formula	symmetry	system	method	remark	result	experimental value
ScRhInAl4	P4/mmm	-	hybrid DFT (HSE06)	-	bulk modulus 104 GPa	-
C5H4F2OS2	C2/c	-	r2SCAN+D3(BJ)	-	volume 12.8 Å³/atom	-
NiWO4	P2/c	under biaxial strain of -2% in the (010) plane	DFT (r2SCAN)	-	volume 10.4 Å³/atom	unstrained NiWO4 (P2/c): volume = 10.65 Å³/atom (diffraction)
In2Al5As6Bi	R3m	-	TPSS	-	density of states within about 0.4 eV of the Fermi level 0.113 states/eV per atom	-
CuScF4	P-43m	under an applied pressure of 4 GPa	rev-vdW-DF2	-	volume 15.1 Å³/atom	-
In4Se3	Pnnm	+1.8% shear, axes [010] and [001]	hybrid DFT (HSE06)	-	calculated band gap 0.74 eV	unstrained In4Se3 (Pnnm): band gap = 0.65 eV
Hf3Si4C7	R3m	-	SOGGA	doubtful	hole mass (harmonic mean over directions) 2.277 m_e	-
C6H2F4O2	P21/c	under an applied pressure of 1 GPa	SCAN+rVV10	-	calculated band gap 3.28 eV	-